Calculated properties

Calculations on Mg6GaGe2 (P-62m) with r2SCAN meta-GGA yield an incompressibility of 56 GPa. Calculations on Mg4ZrN4 (P-1) with r2SCAN meta-GGA yield a G-modulus of 57 GPa and a Young modulus of 146 GPa. With r2SCAN meta-GGA, we obtain for CaRh2B2O (I4/mmm) a calculated density of 6.50 g/cm³, a cohesive energy (E_coh) of 5.94 eV/atom and a total DOS at the Fermi energy of 0.058 per eV per atom. Calculations on Ti4Rh3 (R-3) with r2SCAN meta-GGA yield a G-modulus of 36 GPa and a Young modulus of 102 GPa. With r2SCAN meta-GGA, we obtain for TaCo2B3 (Pnma) a calculated density of 10.37 g/cm³, a decomposition energy ΔEd (compound minus competing phases) of 12 meV per atom, a cohesive energy (E_coh) of 6.50 eV/atom and a total DOS at the Fermi energy of 0.35 per eV per atom. Calculations on Pa15HfN16 (Im-3m) with r2SCAN meta-GGA yield a net spin moment of 0.00 μB/atom. With r2SCAN meta-GGA, we obtain for La2Ni9Al (Cmmm) an incompressibility of 141 GPa. Measurements on La2Ni9Al (alloy, P6/mmm) find a bulk modulus of 131.2 GPa (0 K, resonant ultrasound). Calculations on Hf on the Ga site in GaNb(PO4)2(SO4) (Cc) with the study of a defect in HSE06 (with r2SCAN's lattice and size correction) yield a HSE06 donor charge transition level below the conduction band minimum of 0.94 eV and a depth of the deepest CTL from the closest band edge (HSE06 hybrid functional) of 0.94 eV. Calculations on Cu2BeGeTe4 (I-42m) with r2SCAN+rVV10 yield a calculated density of 5.90 g/cm³, a decomposition energy ΔEd (compound minus competing phases) of 32 meV per atom and a cohesive energy (E_coh) of 3.45 eV/atom. Calculations on Co4Pt5 (I4/mmm) with r2SCAN meta-GGA yield a volume per atom of 13.5 Å³/atom. Calculations on stannite CuZn2GaS4 with r2SCAN+rVV10 yield a calculated bandgap of 1.76 eV. Calculations on Li3Cd2SbO6 (C2/m) with r2SCAN meta-GGA yield a calculated density of 5.73 g/cm³, a decomposition energy ΔEd (compound minus competing phases) of 26 meV per atom and a cohesive energy (E_coh) of 3.95 eV/atom. Calculations on Ta5Re3 (P4/mmm) with r2SCAN+rVV10 yield a G-modulus of 146 GPa and a Young modulus of 372 GPa. With r2SCAN+rVV10, we obtain for TaCu (114) (P4/nmm) a surface energy of 2.72 J/m^2. Calculations on CaNi5Si3 (Cmcm) with r2SCAN meta-GGA (remark: +3.33 eV on another face) yield a r²SCAN adsorption energy difference ΔE_C* − ΔE_O* of 3.12 eV. With HSE06 hybrid DFT, we obtain for CaGaO(BO3) (Ccc2) a net spin moment of 0.00 μB/atom.